Computed values

Calculations on Y2Pd2O5 (yttrium palladium oxide) (space group P42/m) with PBEsol yield an electron effective mass m* of 1.38 m_0.

With r2SCAN+SOC, we obtain for intermetallic TiRh4Pt (space group F-43m) a density of states N(E) averaged over approximately EF ± 0.2 eV of 1.383 states/eV per atom.

Calculations on intermetallic Pd2Cu2Zn (space group I4/mmm) (in the Pd2Au2Zn lattice) with PBEsol (remark: without LO-TO splitting) yield a top zone-centre optical mode of 153 cm^-1.

With r2SCAN+D3(BJ), we obtain for BaZnOTe (space group P63mc) an enthalpy of formation of -1.85 eV/atom.

With WC, we obtain for intermetallic Hf2MnRh (space group P4/mmm) a density of states N(E) averaged over approximately EF ± 0.2 eV of 0.316 states/eV per atom and a mean magnitude of the group velocity on the Fermi surface of 3.788 10⁵ m/s.

Calculations on SnPbSSe (space group Cm) with PBEsol yield an enthalpy of formation of -0.50 eV/atom.

Calculations on intermetallic Fe2Co3Ni (space group P4mm) with SevenNet-0 (machine-learned potential) yield a B0 of 193 GPa.

Calculations on Al4Sb3N (space group Cm) with r2SCAN+D3(BJ)+SOC (remark: doubtful: it includes the strain energy of another functional's geometry) yield a ΔH_mix relative to AlN (P63mc) and AlSb (P63mc) of 422.9 meV per atom.

Calculations on Ti4InC2S (space group P-6m2) with SevenNet-l3i5 (machine-learned potential) yield an enthalpy of formation of -1.04 eV/atom.

Calculations on In3Al2PAs4 (space group R3m) with r²SCAN yield an atomic volume of 25.6 Å^3/atom.

With r2SCAN+rVV10, we obtain for Rh2AuGe (rhodium gold germanide) (space group P4/mmm) an atomic volume of 14.7 Å^3/atom.

Calculations on SnSi7 (tin silicide) (space group Cm) (biaxially strained by +1.6% in the (001) plane) with GFN1-xTB (tight binding) yield a lowest optical phonon frequency at Γ (imaginary shown as negative) of 60.19 cm^-1.

Calculations on HfSe (space group P63/mmc) with PBEsol yield a mass density of 11.46 g/cm^3, a ⟨dNN⟩ of 2.702 Å, a length of lattice vector a of 3.414 Å, a c of 7.396 Å and an avg. NN distance at the Hf site (6 neighbors) of 2.702 Å.

Calculations on half-Heusler YPdSb with PBEsol yield a calculated Eg^dir of 1.081 eV.

With rev-vdW-DF2, we obtain for CeSnO4 (space group P4/mmm) (-3% biaxial strain in the (001) plane) an E_strained − E_unstrained of 29.14 meV per atom and an average in-plane stress (tensile positive) of -12.73 GPa.

Calculations on Ni10SnSi (nickel tin silicide) (space group C2/m) with PET-OMat-S (machine-learned potential) yield a G_VRH of 66.66 GPa, a VRH Young's modulus of 179.0 GPa, a maximum phonon frequency at Γ (simulation cell) of 308.1 cm^-1, a ΔH_mix relative to Ni5Sn (Cmmm) and Ni5Si (Cmmm) of 22.39 meV per atom, an isotropic Poisson ratio (VRH) of 0.343 and a longitudinal acoustic velocity (polycrystalline average) of 5.606 km/s.

With LDA, we obtain for intermetallic TaIrSn (space group F-43m) a B0 of 208 GPa.

Calculations on BaSrCoPdN (space group Imma) with r²SCAN yield a density of states N(E) averaged over approximately EF ± 0.4 eV of 0.430 states/eV per atom and a maximum phonon frequency at Γ (simulation cell) of 835.2 cm^-1.

Calculations on Mg3Te2S (space group Cm) with HSE06+D3(BJ) yield an electron effective mass m* of 0.24 m_0.

Calculations on LaGaZn (space group C2/m) (on the lattice of LaGaAl) with SG4 yield a density of states N(E) averaged over approximately EF ± 0.2 eV of 0.708 states/eV per atom.

With PBEsol, we obtain for intermetallic TiAgCu4 (space group F-43m) a lowest optical phonon frequency at Γ (imaginary shown as negative) of 94.74 cm^-1, an electron-phonon coupling constant λ of 0.671 and an electronic MFP λe (T = 300 K) of 2.061 nm.

Calculations on PbSiGe6 (space group I-4) (biaxially strained by +3% in the (001) plane) with optB86b-vdW yield an atomic volume of 26.2 Å^3/atom.

As measured, unstrained NiSi (Pnma) has a volume of 12.09 Å³/atom (diffraction). With HSE06, we obtain for MnP-type nickel monosilicide (space group Pnma) (biaxially strained by +1% in the (100) plane) an atomic volume of 11.9 Å^3/atom.

With r²SCAN, we obtain for ZrMo2NbN4 (space group P4/mmm) a density of states N(E) averaged over approximately EF ± 0.2 eV of 0.632 states/eV per atom.

Calculations on diphosphorus triselenide (space group P-3m1) with r2SCAN+D3(BJ) yield an atomic volume of 21.0 Å^3/atom.

With r2SCAN+D3(BJ), we obtain for nickel diselenide (space group P-3m1) (biaxially strained by +2.4% in the (0001) plane) (remark: without LO-TO splitting) a top zone-centre optical mode of 264 cm^-1.

Calculations on La4P3Sb (space group Cmmm) (in the Y4P3Sb lattice) with r²SCAN (remark: without LO-TO splitting) yield a top zone-centre optical mode of 309 cm^-1.

Calculations on NaSrAlH6 (sodium strontium aluminum hydride) (space group F-43m) (sheared by +3% between the [001] and [110] axes) with r2SCAN+D4 yield a calculated Eg^dir of 3.187 eV.

Calculations on intermetallic CaRhAl (space group P-62m) with PET-MAD-S 1.6 (machine-learned potential) (remark: without LO-TO splitting) yield a top zone-centre optical mode of 339 cm^-1.

With PET-MAD-S 1.6 (machine-learned potential), we obtain for Zr3N2 (zirconium nitride) (space group R-3m) (under uniaxial strain of +2.4% in the [1-100] direction, other dimensions fixed) (remark: without LO-TO splitting) a top zone-centre optical mode of 458 cm^-1.

Calculations on IrRuNi2Si2 (space group P4mm) with vdW-DF-C09 yield a density of states N(E) averaged over approximately EF ± 0.4 eV of 1.006 states/eV per atom, a spin polarization P close to the Fermi level of -1.14 % and a max. atomic spin moment ms of 0.102 Bohr magnetons.

Calculations on BiAuTe2 (bismuth gold telluride) (space group R-3m) with BLYP (remark: doubtful) yield an electron effective mass m* of 0.23 m_0.